How well do first-principles methods describe GaMo4Te4Se4 (F-43m)?

Volume. Calculations give 23.48 Å³/atom with MS1, 23.4 Å³/atom with r²SCAN+rVV10, 24.02 Å³/atom with GGA-PBE, 24.08 Å³/atom with SevenNet-0 (machine-learned potential), 23.75 Å³/atom with PET-OMat-S (machine-learned potential), 23.82 Å³/atom with r²SCAN and 22.84 Å³/atom with GGA-PBEsol. Experiment gives 23.03 Å³/atom (diffraction).

Lattice constant a. Calculations give 10.59 Å with GGA-PBEsol. Experiment gives 10.62 Å (diffraction).